{"compound": "Sc2HgSe2Te2", "space_group": "C2", "method": "DFT-r2SCAN", "wavenumber of the lowest-lying optical phonon at the Brillouin zone centre (negative if imaginary) [cm-1]": 24.00}
{"compound": "In2Al2P3Sb", "space_group": "R3m", "system": "+2% biaxial strain in the (11-20) plane, other dimensions held", "method": "DFT-r2SCAN", "wavenumber of the lowest-lying optical phonon at the Brillouin zone centre (negative if imaginary) [cm-1]": 46.99}
{"compound": "Cd2MgTe3", "space_group": "Cmc2_1", "system": "-0.75% uniaxial strain along [001]", "method": "DFT-PBEsol", "E(ε) − E(0) [meV/atom]": 0.295, "axial stress under uniaxial loading (tensile positive) [GPa]": -0.370}
{"compound": "silver tetracyanoborate", "space_group": "P-43m", "system": "+2.25% uniaxial strain along [111]", "method": "DFT-HSE06", "computed E_g [eV]": 6.0}
{"compound": "In4AlGaN6", "space_group": "Pm", "method": "SevenNet-0 (machine-learned potential)", "G_H [GPa]": 61.34, "Hill Young's modulus E_H [GPa]": 159.8, "highest phonon frequency at q = 0 for the cell used in the calculation [cm-1]": 627.3, "enthalpy of mixing ΔH_mix from the Pm end members In2GaN3 and In2AlN3 [meV/atom]": 0.592, "ν (Hill average)": 0.303, "hardness (Vickers, empirical estimate) [GPa]": 9.263}
{"compound": "Rh5Ti", "space_group": "Cmmm", "method": "r2SCAN+SOC", "mean atomic volume [Å3/atom]": 14}
{"compound": "AlNiGe", "space_group": "F-43m", "system": "at 4 GPa", "method": "DFT-HSE06", "computed E_g [eV]": 0.0}
{"compound": "MgHgO2", "space_group": "C2/c", "method": "SevenNet-l3i5 (machine-learned potential)", "formation enthalpy [eV per atom]": -1.4}
{"compound": "Ag2La4O", "space_group": "I4/mmm", "method": "DFT-PBEsol", "remark": "doubtful", "phonon resistivity ρ_ph perpendicular to c at T = 300 K [μΩ·cm]": 53.45, "ρ_c (phonon-limited, 300 K) [μΩ·cm]": 180.5, "e-ph coupling constant": 0.509, "mean free path of electrons at 300 K [nm]": 3.566}
{"compound": "L12 Cu3Pd", "space_group": "Pm-3m", "system": "at 4.5 GPa", "method": "MEAM (force field)", "remark": "without LO-TO splitting", "highest-frequency Γ mode without LO–TO splitting [cm-1]": 227}
{"compound": "SnSeTe", "space_group": "P-3m1", "system": "+1.5% biaxial strain in the (0001) plane", "method": "v2-sregTM", "computed E_g [eV]": 0.0}
{"compound": "Mo2WC3", "space_group": "Amm2", "method": "DFT-r2SCAN", "mean atomic volume [Å3/atom]": 10}
{"compound": "AlCo2Si2", "space_group": "P-3m1", "system": "+3% biaxial strain in the (0001) plane", "method": "DFT-r2SCAN", "remark": "without LO-TO splitting", "highest-frequency Γ mode without LO–TO splitting [cm-1]": 450}
{"compound": "ordered W0.5Mo0.5Ge0.5Si1.5", "space_group": "Cm", "method": "r2SCAN+SOC", "D(E) averaged from about 0.2 eV below to about 0.2 eV above E_F [states/eV per atom]": 0.076}
{"compound": "ordered Sn0.5Ge0.5InN2", "space_group": "I-42m", "method": "DFT-HSE06", "wavenumber of the lowest-lying optical phonon at the Brillouin zone centre (negative if imaginary) [cm-1]": 58.85}
{"compound": "MoVN", "space_group": "Imma", "system": "on the lattice of TiMoN", "method": "PBEsol+DMFT", "maximum PM-phase persistent d-shell moment [Bohr magnetons]": 0.245, "highest instantaneous on-site magnetic moment of the d electrons [Bohr magnetons]": 1.831, "quasiparticle mass renormalization": 1.306}
{"compound": "InSc4C2S", "space_group": "P-6m2", "method": "DFT-r2SCAN", "resistivity ρ at 300 K [μΩ·cm]": 37}
{"compound": "dihafnium silicide", "space_group": "I4/mcm", "system": "-1.2% biaxial strain in the (001) plane", "method": "DFT (LDA)", "D(E) averaged from about 0.2 eV below to about 0.2 eV above E_F [states/eV per atom]": 0.444, "E(ε) − E(0) [meV/atom]": 5.361, "mean in-plane stress (negative in compression) [GPa]": -4.002}
{"compound": "sinoite (disilicon dinitride oxide)", "observed": "shear modulus = 90.6 GPa (polycrystal, 100% dense, ultrasonic pulse-echo overlap and resonance), Young's modulus = 216.5 GPa (polycrystal, 100% dense, ultrasonic pulse-echo overlap and resonance), Poisson's ratio = 0.2 (ceramic, hot pressed with 5 wt% MgO, 99% dense)", "method": "DFT-r2SCAN", "G_H [GPa]": 102.3, "Hill Young's modulus E_H [GPa]": 245.9, "ν (Hill average)": 0.202, "longitudinal acoustic velocity (polycrystalline average) [km s⁻¹]": 9.884, "aggregate shear-wave velocity V_S [km s⁻¹]": 6.043}
{"compound": "Al5RuTaTi", "space_group": "P4/mmm", "method": "rSCAN", "D(E) averaged from about 0.2 eV below to about 0.2 eV above E_F [states/eV per atom]": 0.620}
{"compound": "Sn2YCa", "space_group": "P4/mmm", "method": "MACE-MPA-0 (machine-learned potential)", "elastic stiffness coefficient c44 [GPa]": 17.54, "ν (Hill average)": 0.334, "longitudinal acoustic velocity (polycrystalline average) [km s⁻¹]": 3.533, "aggregate shear-wave velocity V_S [km s⁻¹]": 1.764, "elastic Debye temperature θ_D [K]": 195.2}
{"compound": "PdKRb2F6", "space_group": "I4/m", "method": "DFT (LDA)", "D(E) averaged from about 0.4 eV below to about 0.4 eV above E_F [states/eV per atom]": 0.324}
{"compound": "Pd2LaB2C", "space_group": "I4/mmm", "method": "MS-PBEl", "mean atomic volume [Å3/atom]": 13}
{"compound": "ordered Ba0.5Ca0.5SbN", "space_group": "P-4m2", "method": "HISS", "computed E_g [eV]": 0.0}
{"compound": "ordered Cd0.8Zn0.2S0.8Te0.2", "space_group": "Imm2", "method": "PET-MAD-S 1.6 (machine-learned potential)", "mean atomic volume [Å3/atom]": 26}
{"compound": "ordered Cd0.2Zn0.8S0.4Te0.6", "space_group": "R3m", "method": "DFT-HSE06", "lattice parameter a [Å]": 4.215, "unit-cell edge length c [Å]": 51.50, "mass per unit volume [g/cc]": 5.160, "nearest-neighbor distance averaged over all atoms [Å]": 2.493, "shortest S–neighbor distance in the first coordination shell [Å]": 2.338, "first-shell S bond distance (max.) [Å]": 2.569}
{"compound": "AlSr5", "space_group": "R32", "method": "DFT (LDA)", "remark": "doubtful: the average over energy may be far from the value at the Fermi level itself, and can even change the other way", "D(E) averaged from about 0.2 eV below to about 0.2 eV above E_F [states/eV per atom]": 1.321}
{"compound": "Nb4B2SnTe", "space_group": "P-6m2", "system": "+1.2% uniaxial strain along [11-20]", "method": "DFT-HSE06", "D(E) averaged from about 0.2 eV below to about 0.2 eV above E_F [states/eV per atom]": 0.325, "E(ε) − E(0) [meV/atom]": 1.528, "axial stress under uniaxial loading (tensile positive) [GPa]": 2.429}
{"compound": "ordered Sn0.4Ge0.6", "space_group": "C2/m", "method": "DFT-PBEsol", "mean atomic volume [Å3/atom]": 27}
{"compound": "CdAg2GeSe3Te", "space_group": "Cm", "method": "PET-OMat-S (machine-learned potential)", "remark": "without LO-TO splitting", "highest-frequency Γ mode without LO–TO splitting [cm-1]": 240}
{"compound": "LuAsO4", "space_group": "P4/nbm", "method": "DFT-PBEsol", "computed E_g [eV]": 3.2}
{"compound": "Sc2GeTe", "space_group": "R-3m", "method": "revTPSS", "mean atomic volume [Å3/atom]": 23}